r2SCAN+U run on tetragonal CrGeNbO6 in P4_2nm, #102 finished: largest spin moment within a sphere = 2.41 μB, mean spin splitting in the top 1 eV of filled states = 0.030 eV, mean spin splitting in the bottom 1 eV of empty states = 0.072 eV
r2SCAN+U run on monoclinic libethenite (Cu2(PO4)(OH)) finished: largest spin moment within a sphere = 0.75 μB, best other order less best altermagnet = -0.9 meV per magnetic atom
DFT-r2SCAN run on Zr11Co4Al9 in Cmmm finished: largest spin moment within a sphere = 0.97 μB, mean spin splitting in the top 1 eV of filled states = 0.029 eV, mean spin splitting in the bottom 1 eV of empty states = 0.031 eV, largest spin polarisation of a current = 11 %
DFT-r2SCAN run on orthorhombic BaCo10As6 in Pnma, #62 finished: largest spin moment within a sphere = 1.65 μB, mean spin splitting in the top 1 eV of filled states = 0.009 eV, mean spin splitting in the bottom 1 eV of empty states = 0.010 eV, best other order less best altermagnet = 3.4 meV per magnetic atom
r2SCAN+rVV10 run on monoclinic C14H10MnN6O4 in Cc, #9 finished: largest spin moment within a sphere = 4.22 μB, mean spin splitting in the top 1 eV of filled states = 0.002 eV, mean spin splitting in the bottom 1 eV of empty states = 0.014 eV, best other order less best altermagnet = 0.0 meV per magnetic atom
DFT-r2SCAN run on tetragonal MnC4N6 in P4_2/mnm, #136 finished: largest spin moment within a sphere = 4.17 μB, mean spin splitting in the top 1 eV of filled states = 0.023 eV, mean spin splitting in the bottom 1 eV of empty states = 0.027 eV, best other order less best altermagnet = 5.2 meV per magnetic atom; vs lab value: MnC4N6 (Pnnm): ordered moment = 4.61 μB (for Mn, neutron powder diffraction)
DFT-r2SCAN run on hexagonal CoSn in P6_3/mmc, #194 finished: largest spin moment within a sphere = 1.35 μB, best other order less best altermagnet = -285 meV per magnetic atom
DFT-r2SCAN run on tetragonal Zr4VRu5 in P4/mmm, #123 finished: largest spin moment within a sphere = 1.12 μB